Computed values

manganese ruthenium platinum phosphide Mn2RuPtP2 (Pmn21) by PET-OMat-S (machine-learned potential) → formation energy -0.46 eV/atom
(100)-oriented C11b NbSi2 surface, 8.2 Å slab by MACE-MPA-0 (machine-learned potential) → surface energy 2.05 J/m2
ordered WS1.5Se0.5 (Cm) by LDA → computed band gap 0.82 eV
LiIn2 (P-3m1), (0001) surface, 7.2 Å film by GGA-PBE → surface energy 0.56 J/m2
CsTlClI (P4mm) by r²SCAN → formation energy -1.53 eV/atom
(110)-oriented rock salt TaC surface (Fm-3m), 7.9 Å slab by vdW-DF-C09 → work function 3.94 eV [lab value: TaC (Fm-3m): work function = 3.8 eV]
alpha-GeS, two-dimensional crystal, 3 layers thick by rev-vdW-DF2 → computed smallest direct gap 1.317 eV [lab value: bulk GeS (Pnma): smallest direct gap = 1.6 eV (single crystal, room-temperature absorption)]
SrEuSi2Ge2 (Imm2) by PET-OMat-S (machine-learned potential) → bulk modulus 51 GPa
ordered Cd0.75Zn0.25S (P-43m), v_S^0 center, 32-atom supercell, referenced to the pure elements by GGA-PBE (remark: doubtful: it includes the strain energy of another functional's geometry) → formation energy 1.92 eV
scandium indium nitride Sc2InN3 (Immm) by LDA → computed band gap 1.02 eV
(100)-oriented orthorhombic TiNiSi surface (Pnma), 12.2 Å slab by LDA (remark: doubtful: it includes the strain energy of another functional's geometry) → surface energy 3.12 J/m2
(001)-oriented Si-III surface, H-passivated thin film, t = 6.7 Å by r²SCAN → ionization potential 4.53 eV